| Formula | Space group | System | Method | V/N [Å³ per atom] | experiment |
|---|---|---|---|---|---|
| Ta3Ga2 intermetallic | P4/mbm | (110) biaxial strain, ε = -1% | PET-OMat-S (machine-learned potential) | 17 | - |
| Hf3ZrS8 | Cmmm | - | PBEsol | 19 | - |
| Fe3CoNi3 intermetallic | Cm | - | PET-OMat-S (machine-learned potential) | 11 | - |
| Ca3Ag3SbPAs | P-6 | - | MACE-MPA-0 (machine-learned potential) | 22 | - |
| TiTaNb2 intermetallic | Pmmm | - | PET-OMAD-S (machine-learned potential) | 17 | - |
| YCo3 | R-3m | - | PBEsol | 14 | volume = 14.77 Å³/atom (diffraction) |
| Sr2TiIrS6 | I4/m | - | MACE-MPA-0 (machine-learned potential) | 21 | - |
| chalcopyrite silver gallium selenide | I-42d | - | PBE | 26 | volume = 24.26 Å³/atom (diffraction) |
| NbW2Mo intermetallic | Cmm2 | (010) biaxial strain, ε = -2% | PBEsol | 16 | - |
| ordered Hf0.25Zr0.75S2 | P-42m | at a pressure of 3 GPa | GFN1-xTB (tight binding) | 20 | - |
| strontium hafnium titanium oxide (Sr2HfTiO6) | Pmm2 | - | MACE-MPA-0 (machine-learned potential) | 13 | - |
| Bi3SbTe6 | Pm | - | PET-MAD-S 1.6+D3(BJ) (machine-learned potential) | 35 | - |